PBE run on GaTe (I4/mcm) finished: V/N = 28.7 Å³ per atom; vs experiment: GaTe (C2/m): volume 29.94 Å³/atom (diffraction)
PBE+D3 run on GaAl3As2SbP (Pm) finished: V/N = 24.1 Å³ per atom
PBEsol run on ScInGaAlSe6 (R3) finished: V/N = 22.7 Å³ per atom
PET-MAD-S 1.6 (machine-learned potential) run on zinc-blende BeSe (F-43m) finished: V/N = 17.2 Å³ per atom
SCAN run on C (P4_32_12) finished: V/N = 5.6 Å³ per atom; vs experiment: C (Fd-3m): volume 5.67 Å³/atom (313 K, diffraction)
MACE-MPA-0 (machine-learned potential) run on PdNi (P-3m1) finished: V/N = 13.4 Å³ per atom
PBE run on L21 TiAlCo2 finished: V/N = 12.4 Å³ per atom
PBE run on cubic SrTiO3 (Pm-3m) finished: V/N = 12.2 Å³ per atom; vs experiment: volume 11.91 Å³/atom (diffraction)